Calculated properties

Crystal & Space group & Case & Functional & Result & expt. \\
\hline
Ta4Nb7Mo & I4/mmm & - & PBEsol & E$_f$ 0.0 eV per atom & - \\
Si3CN4 & Pm & - & AFQMC & crystal binding energy relative to isolated atoms 5.602 eV per atom & - \\
B1 AlN & - & - & CHGNet 0.3.0 (machine-learned potential) & V/N 8 Å^3/atom & AlN (P63mc): volume = 10.43 Å³/atom (diffraction) \\
Cd1 F2 I2 Rb2 & I4/mmm & -1.5% biaxial strain in the (001) plane, other dimensions held & PBEsol & energy relative to the unstrained structure 2.754 meV/atom; mean in-plane stress (negative in compression) -1.097 GPa & - \\
In2 O1 Sc6 & Fm$\bar{3}$m & - & PBEsol & V/N 19 Å^3/atom & - \\
Co1 Ir1 Nb1 & P6$_3$/mmc & +1.2% uniaxial strain along [11-20] & PET-OMat-S (machine-learned potential) & softest optical mode frequency at q = 0 (negative if unstable) 94.37 1/cm & - \\
Ti2V4CN5 & P3m1 & on the lattice of Ti2W4CN5 & TM & net magnetic moment μ 0.2 μB per atom & - \\
As4 B4 In1 N1 & R3m & - & r2SCAN & length of lattice vector a 3.414 Å; c 42.16 Å; density 5.521 g/cm^3; average nearest-neighbour interatomic distance 1.974 Å; smallest first-neighbour distance of boron 1.541 Å; longest B bond length in the first coordination shell 2.087 Å & - \\
Al3 In1 P3 Sb1 & P3m1 & - & r2SCAN & E$_f$ -0.5 eV per atom & - \\
Ga2 O3 & Pnnm & - & LDA & computed band gap 1.5 eV & Ga2 O3 (C2/m): band gap = 4.9 eV (direct) \\
LaPtGaN & P4/nmm & - & r2SCAN & length of lattice vector a 3.973 Å; c 8.944 Å; density 9.828 g/cm^3; average nearest-neighbour interatomic distance 2.171 Å & - \\
K1 Li2 Sb1 & Fm$\bar{3}$m & - & PET-OMat-S (machine-learned potential) & G$_{VRH}$ 12.32 GPa; aggregate Young's modulus Y (VRH) 31.69 GPa; elastic stiffness coefficient c$_{11}$ 53.52 GPa; elastic stiffness coefficient c$_{12}$ 10.33 GPa; elastic stiffness coefficient c$_{44}$ 8.30 GPa; ν (Hill average) 0.286 & - \\